DFT results

Formula  Symmetry  Case  experimental value  Method  Net moment [μB per atom]
Mn2OS  P-6m2  at 10 GPa  -  GGA-PBEsol  1.15
KCrSe₂  R3̄m  -  saturation moment per atom 0.6825 μB (in a saturating field, 2 K, vibrating-sample magnetometry)  r2SCAN meta-GGA  0.75
BaNi₂Mn₂O₈  R3̄  -  -  r2SCAN meta-GGA  0.00
WReS₃Te  P3m1  on the lattice of VReS3Te  -  PBE+D3(BJ)  0.04
Co₄Al₃Fe  P4/mmm  -  -  r2SCAN meta-GGA  0.73
CrVS₂Se₂  P3m1  -  -  r2SCAN+rVV10  0.16
Co₂Ni  Cm  +3% uniaxial strain along [001], other dimensions held  -  vdW-DF-cx  1.31
FeTaO₄  P2₁/c  -1.2% uniaxial strain along [100]  -  GGA-PBE  0.00
RhCo₂Pt₃  P4/mmm  -  -  optB86b-vdW  0.79
Cd₄Ni₂O₇  Cmce  -  -  PBE+U  0.15
L12 Ni3Fe  Pm-3m  -1.2% biaxial strain in the (001) plane  unstrained Fe0.25Ni0.75 (Pm-3m): saturation moment per atom 1.22 μB (single crystal, 300 K, atomically ordered, volume magnetization)  AM05  1.18
Co  Fm3̄m  -  saturation moment per atom 1.7 μB (fcc, approximate value)  r2SCAN meta-GGA  1.82
Sr₈Rh₂Co₃  P4mm  -  -  GGA-PBE  0.00
CsNiCl₃  P6₃/mmc  -1.2% uniaxial strain along [0001]  -  GGA-PBEsol  0.40
CaMnAsBi  I4/mmm  +3% biaxial strain in the (001) plane  -  GGA-PBE  0.00
NaTi₂Ni₆O₁₃  R3̄  -  -  PBE+U  0.32